Simulation summary

- Li3In2 (R-3m): PET-OMAD-S (machine-learned potential) average volume per atom 18 Å3/atom; vs measured: volume 19.18 Å³/atom (diffraction)
- Mo3Ni (Pm-3m): DFT-PBEsol average volume per atom 14 Å3/atom
- RuRh (P-3m1): optB88-vdW average volume per atom 14 Å3/atom
- ZrW2 (Fd-3m): WC average volume per atom 18 Å3/atom; vs measured: volume 18.40 Å³/atom (diffraction)
- ordered In0.75Al0.25N (P3m1): PET-MAD-S 1.6 (machine-learned potential) average volume per atom 14 Å3/atom
- Cu2O (Pn-3m), +1.5% uniaxial strain along [001]: PBE+D3 average volume per atom 13 Å3/atom; vs measured: unstrained Cu2O (Pn-3m): volume 12.97 Å³/atom (diffraction)
- gallium nitride, at 12 GPa: Tersoff (force field) average volume per atom 11 Å3/atom; vs measured: GaN (P63mc) at ambient pressure: volume 11.52 Å³/atom (diffraction)
- cubic mercury telluride (F-43m): DFT-PBE average volume per atom 37 Å3/atom; vs measured: volume 33.50 Å³/atom (diffraction)